CsBa2Nb3O10 (P4/mmm): theory against experiment

Lattice constant c: experiment: 15.579 Å (diffraction) | calculated: DFT-r2SCAN 15.76 Å